Computed values

With PET-OMat-S (machine-learned potential), we obtain for CuNi3Sn2Bi (Cm) a lowest zone-centre optic mode frequency (negative when imaginary) of 62.44 cm-1.
With GGA-PBEsol, we obtain for Cs2WCl6 (cesium hexachlorotungstate(IV)) (Fm-3m, cubic) (using the Rb2WCl6 cell parameters) a calculated energy band gap of 0.0 eV.
With rVV10, we obtain for AlBN2 (Pmm2) (at 4.5 GPa) a me* of 0.48 m0.
With B3LYP, we obtain for In2AlAs3 (P3m1) (-3.6% uniaxial strain along [11-20], other dimensions held) a calculated Eg^dir of 1.298 eV.
Calculations on Ge2SbS2I3 (Cmcm, orthorhombic) (at 2 GPa) with rev-vdW-DF2 (remark: doubtful) yield a directionally averaged hole effective mass (harmonic mean) of 0.907 m0.
With WC, we obtain for Pt2PdNiSi4 (Pm, monoclinic) a density of states within about 0.2 eV of the Fermi energy of 0.259 states/eV per atom.
Calculations on Zr2WSiO8 (R3m) (+0.75% uniaxial strain along [0001]) with r²SCAN (remark: doubtful: the average over energy may be far from the value at the Fermi level itself, and can even change the other way) yield a density of states within about 0.4 eV of the Fermi energy of 0.340 states/eV per atom.
Calculations on hcp Pb (P63/mmc) with GGA-PBE yield a V/N of 32 A^3/atom. In experiments on it, the volume is 29.31 Å³/atom (diffraction).
With GGA-PBEsol, we obtain for HfZr2NbSe8 (Pmm2) a formation energy of -0.9 eV atom⁻¹.
Calculations on Ba2TiNbO6 (P4/mmm) with SevenNet-l3i5 (machine-learned potential) yield a Voigt–Reuss–Hill shear modulus of 85.21 GPa, an isotropic Young's modulus in the Voigt–Reuss–Hill (VRH) scheme of 216.3 GPa, a C11 of 279.0 GPa, a C12 of 98.56 GPa, a C13 of 96.61 GPa and a C33 of 264.5 GPa.
With PBE+D3(BJ), we obtain for WMoSSe3 (P3m1, trigonal) a cell parameter a of 3.245 angstrom, a lattice parameter c of 12.57 angstrom, a theoretical density of 7.948 g cm⁻³ and a nearest-neighbor distance averaged over all atoms of 2.490 angstrom.
Calculations on ZnSnN2 (zinc tin nitride) (P-6m2, hexagonal) with vdW-DF yield a density of states within about 0.2 eV of the Fermi energy of 0.367 states/eV per atom.